Simulation summary

Within r2SCAN with HSE06 band edges, Li on Sr's site in SrGa2Ge2O8 (P21/c) is found to have a spectral width of the emission at T = 300 K (e⁻ capture, initial q = 0) of 0.70 eV.
Within r2SCAN+U, a neutral V vacancy in VO2(M2) (C2/m) (site 4i at 0.26 0 0.49, V-rich) is found to have a formation energy E_f of 5.99 eV.
The (001) surface of HoFeO3 (Pnma) (ending in O over 2 O and Ho, from the bulk band edges) was studied in HSE06 (remark: 4f levels left out), where its ionization potential (IP) equals 6.06 eV.
Cu6S8Se4Sn3Zn3(010) (Cm) (Cu6S6-terminated, with Zn3Sn3Se4S2 beneath, from the bulk band edges) was studied in r2SCAN, where its EA equals 5.40 eV.
Within r2SCAN+rVV10, Au2BaS4Sn(001) (C2221) (terminated by a half layer of Ba, with S beneath) is found to have a Ba surface-atom displacement along the outward normal, referenced to the slab center of -0.59 Å.
Within r2SCAN+rVV10 with HSE06 band edges, Sb on Mo's site in alpha-MoO3 (Pnma) is found to have a no-phonon line energy for hole trapping by the defect in charge state -1 of 2.04 eV, a d_FC (hole capture, initial charge state -1) of 0.95 eV, a mean energy of the phonons coupled to hole capture by a centre of charge -1 of 63 meV, a lower-bound Huang-Rhys factor for capture of a hole by the defect with charge -1 of 15.0, a classical hole capture barrier from the configuration coordinate diagram (initial charge -1) of 0.32 eV and an emission peak energy for radiative hole capture in charge state -1 of 1.10 eV.
AsO5V (Pnma) was studied in r2SCAN, where its mean atomic volume equals 13.0 Å3/atom. Experiment gives AsO5V (P21/c) a volume of 11.92 Å³/atom (298 K, diffraction).
Within r2SCAN, Cl9InLiNb3(001) (P-1) (In-terminated, with Cl beneath, from the bulk band edges) is found to have an EA of 4.06 eV.
Within r2SCAN, the (210) surface of Rh2Sn (Pnma) (ending in RhSn over Rh) is found to have a Sn surface-atom displacement along the outward normal, referenced to the slab center of 0.08 Å and a Rh surface-atom displacement along the outward normal, referenced to the slab center of -0.19 Å.
Within r2SCAN with HSE06 band edges, a fluorine substitutional on sulfur in BiRhS (P213) (remark: further charges may be stable) is found to have a transition level ε(1+/0) measured from the VBM of 0.93 eV and a transition level ε(1+/0) measured down from the CBM of 0.01 eV.
Within HSE06, the (010) surface of MgZn2Te3 (Cc) (ending in MgZnTe2 over MgZnTe2, from the bulk band edges) is found to have an EA of 3.25 eV.
MgCu2-type Al2Gd(110) (terminated by a half layer of Al, with GdAl beneath) was studied in r2SCAN, where its directionally averaged tensile surface stress equals 0.5 N/m.
The (100) surface of cubic LaAlO3 (Pm-3m) (ending in half a plane of LaO over AlO2) was studied in r2SCAN, where its height of occupied surface states above the valence-band maximum (VBM) equals 0.17 eV, its energy of the lowest unoccupied surface state below the CBM equals 0.81 eV and its directionally averaged tensile surface stress equals 0.5 N/m.
A hydrogen substitutional on tellurium in sphalerite TeZn was studied in r2SCAN+rVV10 with HSE06 band edges, where its E_ZPL (electron capture, initial charge 0) equals 1.47 eV and its E_rel (e⁻ capture at q = 0) equals 1.22 eV.
Within r2SCAN, Ge3V5(0001) (P63/mcm) (terminated by a half layer of V, with V3Ge3 beneath) is found to have a directionally averaged tensile surface stress of 2.5 N/m.
Within HSE06, a pair made of a zirconium substitutional on scandium and hydrogen in an interstitial position in C-type O3Sc2 is found to have a metastable transition level ε(1−/2−) measured from the VBM of 5.37 eV and a metastable transition level ε(1−/2−) measured down from the CBM of 0.33 eV.